formula  space group  case  method  remark  result  experiment
MnCoPdNi  Pmm2  -2% biaxial strain in the (001) plane  DFT-PBE  -  a-axis lattice constant 2.628 Å; cell length b 3.534 Å; cell length c 5.399 Å; density 9.240 g cm⁻³; avg. NN distance rNN 2.505 Å; shortest Pd nearest-neighbour distance 2.608 Å  -
Pb2SSe  R-3m  -  vdW-DF-cx  -  arithmetic mean of the Voigt and Reuss shear moduli 30.44 GPa; Hill Young's modulus EH 76.97 GPa; single-crystal elastic constant C11 93.33 GPa; single-crystal elastic constant C12 27.30 GPa; single-crystal elastic constant C13 42.55 GPa  -
Pb3CaSr2O9  Cmmm  -  SevenNet-0 (machine-learned potential)  without LO-TO splitting  highest phonon wavenumber at q = 0 (without LO–TO splitting) 635 cm-1  -
ZrHfN2  C2/m  -  DFT-r2SCAN  -  a-axis lattice constant 10.65 Å; cell length b 3.210 Å; cell length c 5.600 Å; density 10.49 g cm⁻³; avg. NN distance rNN 2.253 Å; conventional unit cell angle β 100.2 deg  -
ε-TiH2  I4/mmm  +1.6% biaxial strain in the (001) plane  DFT-r2SCAN  -  near-Fermi-level density of states (DOS, window half-width ≈ 0.2 eV) 0.265 states/eV per atom; average band velocity magnitude at EF 3.234 10⁵ m/s; strain energy Es 2.170 meV per atom; average in-plane normal stress (+ tensile, − compressive) 3.603 GPa  -
Li2PdSe2  Immm  -  DFT-PBEsol  doubtful: the gap is so narrow that the bands may be inverted  hole conductivity effective mass (directional harmonic mean) 0.716 m₀  -
SbAgO3  Fd-3m  -  DFT (LDA)  -  mean atomic volume 13.3 A^3/atom  volume 13.44 Å³/atom (298 K, diffraction)
TiZrO4  P63mc  -  DFT-PBEsol  -  bulk modulus K 89 GPa  TiZrO4 (columbite-type (alpha-PbO2), disordered cations, Pbcn): bulk modulus 144 GPa (ceramic, 300 K, high-pressure x-ray diffraction)
ReHfS2Te2  Imm2  +2% (001) biaxial strain  DFT-PBE  -  first-shell Hf bond distance (max.) 2.481 Å; (001) out-of-plane strain -2.313 %  -
Hg5CdS6  Pm  -  PBE+D3(BJ)  -  enthalpy of formation -0.42 eV/atom  -
In2Ba3O6  I4/mmm  uniaxial [001] strain of +2.4%  DFT-PBEsol  -  strain energy Es 3.569 meV per atom; uniaxial stress σ (positive in tension) 2.959 GPa  -
hexagonal La2O3  P-3m1  uniaxial strain ∥ [0001]: +2%, transverse dimensions constant  DFT-PBE  -  strain energy Es 2.328 meV per atom; uniaxial stress σ (positive in tension) 2.517 GPa  -
CdSiSb2  P4/mmm  -  DFT-PBE  doubtful  average band velocity magnitude at EF 9.496 10⁵ m/s  -
GaInSe2  P63mc  -  PBE+D3(BJ)  without LO-TO splitting  highest phonon wavenumber at q = 0 (without LO–TO splitting) 266 cm-1  -
MnInAl  Fmmm  -  PET-OMat-S (machine-learned potential)  -  arithmetic mean of the Voigt and Reuss shear moduli 51.32 GPa; Hill Young's modulus EH 128.3 GPa  -
Li3Au  Pm-3m  -  DFT-PBEsol  -  density 5.998 g cm⁻³; avg. NN distance rNN 2.773 Å; a-axis lattice constant 3.921 Å; average nearest-neighbor distance at the 12-coordinate Li site 2.773 Å  -